{"formula": "D022 vanadium trialuminide", "xc": "DFT (PBE)", "volume [Å³ per atom]": 14.8}
{"formula": "rhombohedral HfSiC₂", "sg": "#160", "case": "uniaxial strain ε = +1% along [0001]", "xc": "r2SCAN meta-GGA", "volume [Å³ per atom]": 13.2}
{"formula": "HfNbCN", "sg": "I41md", "xc": "DFT (PBEsol)", "volume [Å³ per atom]": 11.3}
{"formula": "hexagonal IrRu", "sg": "#187", "xc": "DFT-LDA", "volume [Å³ per atom]": 13.4}
{"formula": "trigonal Al₃GaSb₄", "sg": "#156", "xc": "PET-OMat-S (machine-learned potential)", "volume [Å³ per atom]": 30.2}
{"formula": "TiCuAl2", "sg": "P-6m2", "xc": "r2SCAN meta-GGA", "volume [Å³ per atom]": 14.8}
{"formula": "ZrAgCuAl", "sg": "P4mm", "xc": "r2SCAN meta-GGA", "volume [Å³ per atom]": 16.5}
{"formula": "rutile-type osmium(IV) oxide", "case": "under 10 GPa pressure", "xc": "DFT-LDA", "volume [Å³ per atom]": 9.8, "experiment": "OsO2 (P42/mnm) at ambient pressure: volume 10.75 Å³/atom (diffraction)"}
{"formula": "hcp lutecium", "case": "uniaxial strain ε = +1% along [0001]", "xc": "PET-OMAD-S (machine-learned potential)", "volume [Å³ per atom]": 27.2, "experiment": "unstrained Lu (P63/mmc): volume 29.50 Å³/atom (diffraction)"}
{"formula": "KZnAs", "sg": "P63/mmc", "case": "+1% uniaxial strain along [0001]", "xc": "DFT (PBEsol)", "volume [Å³ per atom]": 26.1, "experiment": "unstrained KZnAs (P63/mmc): volume 26.43 Å³/atom (diffraction)"}
{"formula": "trigonal CuScS₂", "sg": "#156", "case": "uniaxial strain ε = -0.8% along [0001]", "xc": "DFT (PBEsol)", "volume [Å³ per atom]": 17.5, "experiment": "unstrained CuScS2 (P3m1): volume 18.40 Å³/atom (diffraction)"}
{"formula": "zincblende indium monophosphide", "xc": "GFN1-xTB (tight binding)", "volume [Å³ per atom]": 26.7, "experiment": "volume 25.27 Å³/atom (diffraction)"}
{"formula": "vacancy-ordered double perovskite Cs2PbCl6", "sg": "Fm-3m", "xc": "LAK", "volume [Å³ per atom]": 31.7, "experiment": "volume 31.38 Å³/atom (diffraction)"}
{"formula": "tetragonal AlTa", "sg": "#123", "xc": "DFT (PBEsol)", "volume [Å³ per atom]": 16.4}
{"formula": "CaC2-type yttrium dicarbide", "case": "under 12 GPa pressure", "xc": "DFT (PBE)", "volume [Å³ per atom]": 12.7, "experiment": "YC2 (I4/mmm) at ambient pressure: volume 13.95 Å³/atom (diffraction)"}
{"formula": "half-Heusler titanium cobalt antimonide", "sg": "#216", "case": "under 8 GPa pressure", "xc": "DFT-LDA", "volume [Å³ per atom]": 15.3}
{"formula": "PtS", "sg": "P42/mmc", "case": "-2.25% uniaxial strain along [001]", "xc": "GFN1-xTB (tight binding)", "remark": "doubtful: it relaxed to a cell whose proportions differ from the given one's by over 8%", "volume [Å³ per atom]": 18.7, "experiment": "unstrained PtS (P42/mmc): volume 18.36 Å³/atom (diffraction)"}
{"formula": "Cu3Au-type Rh₃Hf", "xc": "PBE+SOC", "volume [Å³ per atom]": 15.3, "experiment": "volume 14.96 Å³/atom (diffraction)"}
{"formula": "cubic Rb₃CsH₄", "sg": "#221", "xc": "r2SCAN meta-GGA", "volume [Å³ per atom]": 28.3}
{"formula": "tetragonal Cu₂AgNi", "sg": "#139", "xc": "MACE-MPA-0 (machine-learned potential)", "volume [Å³ per atom]": 13.2}
{"formula": "B1 lithium fluoride", "case": "under 1.5 GPa pressure", "xc": "PBE+D3", "volume [Å³ per atom]": 7.9, "experiment": "LiF (Fm-3m) at ambient pressure: volume 8.17 Å³/atom (diffraction)"}
{"formula": "hcp Mg", "sg": "P63/mmc", "case": "+4.5% biaxial strain in the (10-10) plane", "xc": "DFT (PBEsol)", "volume [Å³ per atom]": 23.7, "experiment": "unstrained Mg (P63/mmc): volume 23.79 Å³/atom (diffraction)"}
{"formula": "C54 titanium disilicide", "case": "uniaxial strain ε = -0.75% along [010]", "xc": "PET-OMat-S (machine-learned potential)", "volume [Å³ per atom]": 14.1, "experiment": "unstrained TiSi2 (Fddd): volume 14.14 Å³/atom (diffraction)"}
{"formula": "tetragonal titanium(II) hydride", "xc": "DFT (PBEsol)", "volume [Å³ per atom]": 7.0, "experiment": "volume 7.25 Å³/atom (diffraction)"}